First-principles data

* bare TiN(100) versus amorphous SiO2 with 4.1 OH per nm², initial uptake of HfCl4 after the inhibitor butylphosphonic acid (100 Pa; a layer with a one-molecule gap in each cell wherever it stays), precursor pressure of 10 Pa: transition-state theory on r2SCAN+rVV10 (no better than guessing on published processes) (remark: this method missed its lab check on sticking probabilities; first steps on ideal surfaces, not a film's selectivity; one patch of a glass that a learned potential made; the slab has a lower form; this approach missed its lab check on selectivity; uptake on SiO2 may be too high; uptake on TiN(100) is rough) decades of uptake selectivity, TiN(100) over SiO2, at 150 °C -19.9, decades of uptake selectivity, TiN(100) over SiO2, at 250 °C -17.1, decades of uptake selectivity, TiN(100) over SiO2, at 350 °C -15.1
* HfSi(210) surface reaction CHC* → C2* + H* (Si-terminated slab, cell edges b < c < a): r2SCAN+rVV10//rev-vdW-DF2 (remark: the same calculation in rev-vdW-DF2 missed its lab check) activation energy from the adsorbed reactant 1.11 eV
* SiI2(a) → SiI(a) + I(a) on CoSi(100)-Co/Si: harmonic transition-state theory on rev-vdW-DF2 (remark: this method missed its lab check on barriers) log10 of the forward rate constant in s⁻¹ at 200 °C 10.7, log10 of the forward rate constant in s⁻¹ at 300 °C 11.0, log10 of the forward rate constant in s⁻¹ at 400 °C 11.2, log10 of the reverse rate constant in s⁻¹ at 300 °C, per site at unit coverages 11.3, common logarithm of the reaction probability per molecule striking the surface from the gas at 300 °C 0.0
* unfunctionalized TiN(100), ordered monolayer of the alkyne C10H18 (R-C≡CH → RCC* + ½ H2, R = octyl), 3.2 × 10¹⁴ molecules/cm², 2 per cell: rev-vdW-DF2 (remark: this kind of calculation missed its lab check; such tilts were far too large) mean tilt angle θ of the tails relative to the surface normal 57.5 deg
* gaseous SiF4, name: silicon tetrafluoride: PBE0-D3(BJ)//ωB97X-D3(BJ) vertical ionization energy 15.40 eV, adiabatic IP 14.95 eV
* rutile-structured TiO2 with Ti-site Ge substitution (1 in 16 f.u.), stress-free, space group Fmmm, the ideal rutile cell's axes a ≤ b, single domain at 0 K and fixed strain: DFT-PBEsol (remark: the same calculation in r2SCAN+rVV10 missed its lab check; a very soft mode makes the permittivity uncertain along one axis; functionals disagree over twofold along one direction; undoped rutile TiO2 comes out much too soft) average total (electronic + ionic) dielectric constant 426, static k-value in the a direction 258, b-axis static dielectric constant 258, static dielectric constant along c 760
* 4H-SiC, point defect Sc_{C}, 4H polytype, hexagonal C site, charge state +1, Sc relaxed off-center, resembling a vacancy-interstitial pair, free-carrier scattering neglected, defect concentration 1×10²⁰ cm⁻³, directionally averaged: PBEsol (partly with r2SCAN force constants) + T-matrix and Boltzmann transport (remark: the same calculation in r2SCAN missed its lab check on dopants that give free carriers; the defect's scattering is probably a little low; from a small supercell, whose images affect the defect strongly) suppression of the phonon thermal conductivity at 300 K 62 %, thermal resistivity increment ΔW (300 K) 3.8 m K/kW
* NiAs-type PtBi: DFT-r2SCAN cell parameter a 4.3787 Å, c 5.5443 Å; vs lab value: a = 4.314, c = 5.493 Å (295 K, powder X-ray diffraction)
* clean (111) surface of copper, reaction Et2S2 → C2H5S* + C2H5S* (Et2S2 = diethyl disulfide), A = 0.88 nm², P = 10 Pa: transition-state theory on rev-vdW-DF2//r2SCAN+rVV10 (remark: this method missed its lab check on sticking probabilities; crowded by its periodic images) k_B T² d ln k/dT for the reaction from the adsorbed state at 250 °C 0.14 eV, log10 of the forward rate constant from the adsorbed state (s⁻¹) at 250 °C 11.7, log10(k_rev/s⁻¹) at 250 °C -0.1, log10 γ (γ = reaction probability per collision) at 250 °C 0.0
* gas-phase reaction Zr(GeH3)(NMe2)3 → Zr(NMe2)3 + GeH3: ωB97M(2)//PBE0-D3(BJ) (remark: not checked against measurements) bond dissociation enthalpy (BDE) at 298 K 286.4 kJ/mol
* abstraction saddle point of the gas-phase reaction SiH2Cl2 + NH2 → SiHCl2 + NH3, via the spin-doublet route: ωB97X-D3(BJ) distance between the Si and H atoms of the bond being broken 1.59 Å, Mayer bond order of the breaking Si–H bond 0.72, incipient N–H bond distance 1.47 Å, Mayer bond order of the forming N-H bond 0.29
* amorphous multicomponent oxide with In, Ga and Zn cations in a mole ratio of 1:3:2, Ga atom (bonded to 5 O; to 4 O without the defect; 3.47 Å from the defect) at an O vacancy holding one H (charge -1; as H on metal; the missing O was bonded to 2 In, 1 Ga and 1 Zn; nearest metals In at 2.0 Å, In at 2.2 Å, Ga at 2.2 Å, Zn at 2.3 Å and Ga at 3.5 Å): DFT-r2SCAN (remark: such values missed their lab check; a learned potential made the glass; metals trap two of the electrons, and in HSE06 such forms are almost never as stable as charge +1) ⁷¹Ga quadrupole coupling constant (C_Q) 4.2 MHz, electric field gradient asymmetry parameter 0.63
* OH⁻ attack on Si(GeH3)(SiH3)2–H (molecular model of SiGe) in water with rupture of the Si–H bond, 3 additional explicit water molecules, 1 M etchant, associative mechanism: ωB97M-V/SMD//B3LYP-D4 (remark: this method missed its lab check) ΔG of the reactant complex vs. separated reactants (25 °C) 31.5 kJ/mol, Gibbs free energy change at 25 °C from the separated reactants to transition state 1 (Si-O bond-forming step) 53.2 kJ/mol, Gibbs free energy of the intermediate (adduct) relative to the separated reactants at 25 °C 22.3 kJ/mol, ΔG(separated reactants → TS2) for Si–H bond cleavage with transfer of H at 25 °C 77.6 kJ/mol, Gibbs free energy of the product complex relative to the separated reactants at 25 °C -52.0 kJ/mol
* hexagonal wurtzite Al0.67Sc0.33N having Mg on 6.25% of its cation sites and compensating vacancies on 2.08% of its N sites, σ = 0, Al29Sc16Mg3N47 SQS (one configuration), homogeneous P reversal, wurtzite → h-BN-like → inverted wurtzite: DFT-r2SCAN c-axis spontaneous polarization, half the polarization change on switching 104.3 μC/cm²
* 3C-SiC (F-43m) with Bi on 6.25% of the Si sites (3.0×10²¹ cm⁻³), periodic array of neutral dopants, at the undoped r2SCAN lattice, no spin-orbit coupling: HSE06 on r2SCAN geometries (remark: this method missed its lab check) optical effective mass of the undoped host in the rigid-band approximation at the same electron concentration 0.402 m₀, bare plasma frequency ω_p of the pristine host under rigid-band n-type doping to the same carrier density 3.22 eV
* BP in No. 216, substitutional Al solute on the B site at a coherent (111) twin boundary, twinned by rotation, not reflection, net charge 0: HSE06 on r2SCAN geometries (VASP) (remark: not checked against measurements) ΔE_seg (site adjacent to the fault plane, nearest position, negative = segregation favored) -0.091 eV, segregation energy at the lowest-energy site near the fault (negative = bound) -0.099 eV
* hydrolytic Zr–N bond cleavage with H3O⁺ in acidic aqueous solution (oxidised zirconium nitride surface modelled as a Zr(OH)3-NHZr(OH)3 cluster), hydrolysis in 1 M etchant with 3 extra explicit solvent waters: PBE0-D3(BJ)/SMD//B3LYP-D4 (remark: this method missed its lab check; rough, as its top isn't a saddle; the metal has fewer neighbors than in many solids, so may react far more easily than its film; the metal may hold too few waters; ωB97M-V's barriers on metals are below measured ones; forms with a further bridge, which can be much lower, were left out) Δ‡G at 25 °C (greatest increase from the reactants or any preceding local minimum) 47.0 kJ/mol, base-10 logarithm of the per-bond Eyring rate in s⁻¹ at 25 °C and an etchant concentration of 1 mol L⁻¹ 4.6
* (2×1) Si(001) with H termination everywhere else, band of the rock of SiH2 bonded to Cl and Sn (one mode per cell) at the reacting site after the step SiH2Cl2(g) → SiH2Cl* + Cl* (at the two atoms of one dimer (bare Si and bare Sn)), A_cell = 2.4 nm²: rev-vdW-DF2 (remark: the product may have lower forms) harmonic frequency 422 cm⁻¹
* periodic bulk crystal of ScF3 in Pm-3m, etch reaction ScF3(s) + TMEDA(g) → ScF3(TMEDA)(g) (TMEDA = tetramethylethylenediamine): r2SCAN+rVV10 overall reaction energy per atom removed 1.36 eV
* hydroxylated α-cristobalite SiO2(101) with 4.9 single silanols per nm², etch step (*O)3Si(OH) + HF(g) + MeOH(g) → (*O)3SiF + CH3OH(g) + H2O(g) (HF replacing OH, with MeOH as the proton's relay), A = 1.63 nm² per surface cell: RPBE//r2SCAN+rVV10 (remark: not checked against measurements) pre-reaction coadsorption energy of both molecules, negative when bound -0.67 eV, overall reaction energy, separated reactants to separated products -0.43 eV, energy of the adsorbed product state with respect to the separated reactants -0.90 eV, desorption energy of the two gaseous products together 0.47 eV
* RhSi in No. 198, point defect Rh_{i}: RPBE (remark: the same calculation in r2SCAN missed its lab check on diffusion in compounds) migration energy barrier 1.07 eV, diffusion activation energy Q, E_f + E_m, stoichiometric composition at 300 °C 4.81 eV
* amorphous multicomponent oxide with In, Ga and Zn cations in a mole ratio of 4:1:1, O atom (bonded to 3 In and 1 Zn; 3.65 Å from the defect) at an O vacancy holding one H (charge -1; as H on metal; the missing O was bonded to 3 In and 1 Ga; nearest metals In at 1.6 Å, In at 1.7 Å, In at 2.5 Å, In at 3.3 Å and In at 3.4 Å): HSE06 on r2SCAN geometries (remark: such values missed their lab check; a learned potential made the glass; it may ionize in a larger cell; metals trap two of the electrons, and in HSE06 such forms are almost never as stable as charge +1) ¹⁷O C_Q 2.69 MHz
* gaseous Se(NH2)2, name: diamidoselenium: ωB97M-V//ωB97X-D3(BJ) Se 4p contribution to the hole orbital after ionisation without geometry relaxation 93 %, H 1s contribution to the hole orbital after ionisation without geometry relaxation 5 %, r_rms (ionized orbital, vertical ionization) 1.4 Å
* amorphous InGaZnO4 with a low mass density of 4.75 g cm⁻³, Zn atom (bonded to 4 O; 3.07 Å from the defect) at an O vacancy holding two H (charge 0; as two H on metals; the missing O was bonded to 1 In, 1 Ga and 1 Zn; nearest metals Ga at 2.0 Å, Zn at 2.2 Å, In at 2.2 Å, Ga at 3.0 Å and Zn at 3.7 Å): DFT-r2SCAN (remark: such values missed their lab check; a learned potential made the glass) ⁶⁷Zn quadrupole coupling constant (C_Q) 28.3 MHz, electric field gradient asymmetry parameter 0.39